## WSn2 (space group P6222)
r²SCAN results
a-axis length: 5.201 Å
c: 7.484 Å
crystallographic density D_x: 11.97 g cm⁻³
average nearest-neighbor distance: 2.907 Å
separation of the closest pair of atoms: 2.907 Å

## Ni4AuCuSn2 (space group R-3m)
GGA-PBEsol results
formation energy from the elements: -0.15 eV/atom

## In3AlGa2Se6 (space group Cm)
PBE+D3(BJ) results
bulk modulus B: 30 GPa

## MgMnTi2O6 (space group R3), Sc substituting for Ti (site 2 of 2), 1 in 8
GGA-PBE results
ΔE_sub: -0.18 eV

## In2GaAsSb2 (space group Imm2), (100) surface, 8.9 Å film
GGA-PBE results
EA: 3.87 eV

## 1H-CaAlSi, (11-20)-oriented surface, d_slab = 4.2 Å
r²SCAN results
remark: doubtful: it includes the strain energy of another functional's geometry
surface energy γ: 1.11 J/m2

## Ni2AuAg (space group C2/m)
GGA-PBE results
total magnetic moment per atom: 0.21 μ_B/atom

## ordered Hf0.5Ti0.5VO4 (space group P1)
r²SCAN results
remark: doubtful: it includes the strain energy of another functional's geometry
formation energy from the elements: -3.04 eV/atom

## ordered ZnSe0.5Te0.5 (space group P3m1), (11-20)-oriented surface, d_slab = 4.2 Å
HSE06@PBE results
EA: 2.91 eV

## In2GaAl2AsSb4 (space group C2)
GGA-PBEsol results
mean atomic volume: 29.7 Å3/atom

## KFe2As2 (space group I4/mmm), (101) surface, 7.1 Å film
AM05 results
total magnetic moment per atom: 0.63 μ_B/atom

## YScN2 (space group P3m1)
optB86b-vdW results
theoretical gap between the highest occupied and lowest unoccupied levels: 0.000 eV

## gadolinium orthoaluminate (GdAlO3) (space group C2/m)
GGA-PBEsol results
mean separation ⟨d⟩ between gadolinium and its 6 closest neighbors: 2.330 Å

## GaVTe4 (space group P2/m), neutral Vac_Te defect (next to 2 Ga and 1 V), supercell size: 24 atoms
PBE+D3(BJ) results
electronic density of states near the Fermi level (within about 0.4 eV): 0.557 states/eV per atom
spin polarization near the Fermi level: -4.17 %
total spin moment per cell: 0.176 Bohr magnetons
maximum local spin moment: 1.225 Bohr magnetons

## ordered Ge0.5Si0.5O2 (space group Pc), (010)-oriented surface, d_slab = 5.1 Å
PBE+D3 results
ionisation energy: 8.31 eV

## Cd6TeSSe4 (space group Cm)
r²SCAN results
effective mass of electrons: 0.10 mₑ

## CoFe (space group Cmmm), (010)-oriented surface, d_slab = 12.0 Å
RPBE results
remark: doubtful: it includes the strain energy of another functional's geometry
surface energy γ: 2.25 J/m2

## NbWS4, freestanding sheet
GGA-PBE results
electronic density of states near the Fermi level (within about 0.4 eV): 0.435 states/eV per atom

## TiVSi4 (space group F222), (110)-oriented surface, d_slab = 8.1 Å
GGA-PBE results
remark: doubtful: it includes the strain energy of another functional's geometry
surface energy γ: 2.32 J/m2

## HfSnO4 (space group Cmmm), (100)-oriented surface, d_slab = 13.6 Å
GGA-PBEsol results
ionisation energy: 7.57 eV

## titanium monosilicide (TiSi) (space group Fm-3m), (110)-oriented surface, d_slab = 7.1 Å
GGA-PBE results
electronic density of states near the Fermi level (within about 0.2 eV): 0.896 states/eV per atom

## Hf2TiC3 (space group P-3m1), (10-10)-oriented surface, d_slab = 5.5 Å
LDA results
work function φ: 4.04 eV

## fcc copper, (111)-oriented surface, d_slab = 4.1 Å
GGA-PBE results
work function φ: 4.73 eV
experiment: work function = 4.94 eV (single crystal, (111) face, clean surface)

## CaF2 (space group Fm-3m), S substituting for F, 1 in 16
GGA-PBEsol results
remark: doubtful: the cells may differ in a second way, such as a distortion that only some of them made, so their differences needn't come from the stated change
ΔE_sub: 7.35 eV

## InGaAlAs3 (space group P3m1), (11-20)-oriented surface, d_slab = 8.3 Å
GGA-PBE results
EA: 3.93 eV

## Ga3Al4PAs6 (space group Cm)
MACE-MPA-0 (machine-learned potential) results
formation energy from the elements: -0.44 eV/atom

## GaAlN2 (space group P3m1), (11-20) surface, 6.3 Å film
GGA-PBE results
theoretical band gap E_g: 2.31 eV

## ordered GeS0.5Se0.5 (space group Pmc21), freestanding sheet, thickness of 3 layers
HSE06@PBE results
theoretical band gap E_g: 1.49 eV
experiment: bulk GeS0.5Se0.5 (alloy, Pnma): band gap = 1.28 eV (optical absorption)

## CoAl6 (space group C2/m)
MACE-MPA-0 (machine-learned potential) results
remark: without LO-TO splitting
top zone-centre optical mode: 327 cm-1

## copper iron tin sulphide (Cu2FeSnS4) (space group Fmm2), Sb_Sn defect, on 1 of 4 sublattice sites
r²SCAN results
remark: doubtful
total spin moment per cell: 0.275 Bohr magnetons
maximum local spin moment: 3.268 Bohr magnetons

## Nb2VCN2 (space group I4/mmm), (001) surface, 6.7 Å film
PET-OMat-S (machine-learned potential) results
surface energy γ: 0.34 J/m2

## Ag2PdO2 (space group Immm), (010)-oriented surface, d_slab = 11.4 Å
LAK results
work function φ: 4.88 eV